Calculated properties

DFT (PBE) run on O6Pb2SnZr [Cm, no. 8] finished: calculated electronic band gap = 2.62 eV
WC run on Cd2HgS2Se [P3m1, no. 156], (0001)-plane biaxial strain: -2.4%, cell clamped out of plane (remark: doubtful: the gap is so narrow that the bands may be crossed or inverted) finished: calculated electronic band gap = 0.13 eV
HSE06 hybrid DFT run on CdHgSe2 [P3m1], -1% biaxial strain in the (0001) plane finished: calculated electronic band gap = 0.59 eV
HSE06@PBE run on CdMg3Te4 [Amm2] finished: calculated electronic band gap = 2.56 eV; vs observed: CdMg3Te4 (alloy, F-43m): band gap = 2.8 eV (film)
DFT (PBE) run on AlAs2Ga2InSb2 [Cm, no. 8], 0.5 GPa finished: calculated electronic band gap = 0.00 eV
DFT (PBEsol) run on Hg2SSe [P3m1, no. 156], -1% strain applied along the [0001] axis finished: calculated electronic band gap = 0.00 eV
HSE06@PBE run on AgLi3H8N4 [I-4], +3% biaxial strain in the (001) plane, other dimensions held finished: calculated electronic band gap = 3.15 eV
HSE06 hybrid DFT run on Al4Ga3P7 [R3m, no. 160], R3m ordered phase, 43% dissimilar pairs finished: calculated electronic band gap = 2.25 eV
HSE06@PBE run on W3SeO12 [Pmm2] finished: calculated electronic band gap = 2.16 eV
DFT (PBEsol) run on CrSSe, sheet finished: calculated electronic band gap = 0.00 eV
mBJ run on CZTSe (Cu2ZnSnSe4) [I-42m, no. 121] (remark: doubtful: so small a gap may close between the k-points) finished: calculated electronic band gap = 0.08 eV; vs observed: Cu2ZnSnSe4 (I-4): band gap = 1.0 eV
DFT (PBEsol) run on GaGe2SbTe5 [P3m1, no. 156], (0001)-plane biaxial strain: +1.6%, cell clamped out of plane finished: calculated electronic band gap = 0.00 eV